Simulation summary

[MACE-MPA-0 (machine-learned potential)] ZrNiCuAl [F-43m], -0.75% biaxial strain in the (001) plane (remark: without LO-TO splitting): highest zone-center phonon = 269 cm⁻¹
[DFT-r2SCAN] TiTaAl2 [Cmmm] (remark: without LO-TO splitting): highest zone-center phonon = 339 cm⁻¹
[DFT-PBEsol] AgIn3As2Se2 [P-4m2] (remark: without LO-TO splitting): highest zone-center phonon = 219 cm⁻¹
[DFT-PBEsol] Zr8CN [Fm-3m] (remark: without LO-TO splitting): highest zone-center phonon = 534 cm⁻¹
[DFT-PBEsol] Y3Li2Ag intermetallic [P4/mmm] (remark: without LO-TO splitting): highest zone-center phonon = 334 cm⁻¹
[GFN1-xTB (tight binding)] wurtzite BeTe (remark: without LO-TO splitting): highest zone-center phonon = 652 cm⁻¹; vs measured: BeTe (F-43m): highest zone-centre phonon = 461 cm⁻¹ (film, Raman scattering)
[DFT-r2SCAN] copper gallium scandium sulfide Cu2GaScS4 [I-42m] (remark: without LO-TO splitting): highest zone-center phonon = 373 cm⁻¹
[PET-OMat-S (machine-learned potential)] Ni5In [Cmmm] (remark: without LO-TO splitting): highest zone-center phonon = 259 cm⁻¹
[HSE03] RuNi2Cu intermetallic [P-6m2] (remark: without LO-TO splitting): highest zone-center phonon = 270 cm⁻¹
[LC-ωPBE] potassium lead iridium hydride KPbIrH6 [F-43m] (remark: without LO-TO splitting): highest zone-center phonon = 2070 cm⁻¹
[PET-OMat-S (machine-learned potential)] calcium gold antimonide CaAuSb [P63mc], under uniaxial strain of +2.4% in the [1-100] direction (remark: without LO-TO splitting): highest zone-center phonon = 195 cm⁻¹
[SevenNet-0+D3(BJ) (machine-learned potential)] thallium bismuth chloride TlBiCl6 [P312], in the InBiCl6 lattice (remark: without LO-TO splitting): highest zone-center phonon = 248 cm⁻¹